{"formula": "monoclinic CuC5N3H4S", "sg": "P21", "case": "under an applied pressure of 4 GPa", "xc": "HSE06", "theoretical lowest direct bandgap [eV]": 2.389}
{"formula": "monoclinic Ga4In2PAs5", "sg": "Pm", "case": "(001)-plane biaxial strain: +1.6%", "xc": "LAK", "theoretical lowest direct bandgap [eV]": 0.605}
{"formula": "PtSnS4", "case": "atomically thin sheet, +1.2% in-plane biaxial strain", "xc": "PW91", "theoretical lowest direct bandgap [eV]": 1.788}
{"formula": "trigonal AlGaBN3", "sg": "P3m1", "case": "under an applied pressure of 4.5 GPa", "xc": "HSE06@PBE", "theoretical lowest direct bandgap [eV]": 4.739}
{"formula": "MgGeN2", "sg": "R3m", "xc": "AM05", "remark": "doubtful: the gap is so narrow that the bands may be crossed or inverted", "theoretical lowest direct bandgap [eV]": 0.057, "measured": "MgGeN2 (Pna21): band gap 4.28 eV (film, optical transmittance)"}
{"formula": "cubic BTO", "case": "-2.4% strain along [110], no Poisson relaxation", "xc": "PBEsol", "theoretical lowest direct bandgap [eV]": 1.742, "measured": "unstrained BaTiO3 (Pm-3m): band gap 3.41 eV (thermal gap from high-temperature equilibrium conductivity (above 600 C), conductivity minimum vs PO2)"}
{"formula": "orthorhombic SiGe", "sg": "Imm2", "case": "(001)-plane biaxial strain: -1%", "xc": "SCAN", "theoretical lowest direct bandgap [eV]": 0.254}
{"formula": "rhombohedral GaInAl2O6", "sg": "R3", "xc": "WC", "theoretical lowest direct bandgap [eV]": 2.849}
{"formula": "tetragonal VScCa2O6", "sg": "I4/m", "case": "(001)-plane biaxial strain: -2%", "xc": "r²SCAN+rVV10", "theoretical lowest direct bandgap [eV]": 2.071}
{"formula": "GaIn3Se4", "case": "atomically thin sheet, +4% in-plane biaxial strain", "xc": "GLLB-SC", "theoretical lowest direct bandgap [eV]": 2.042}
{"formula": "hexagonal GaInSSe", "sg": "P-6m2", "case": "(0001)-plane biaxial strain: +2%", "xc": "HSE06@PBE", "theoretical lowest direct bandgap [eV]": 0.876}
{"formula": "BaMgHfZrO6", "sg": "Pmmm", "xc": "PBE0", "theoretical lowest direct bandgap [eV]": 4.174}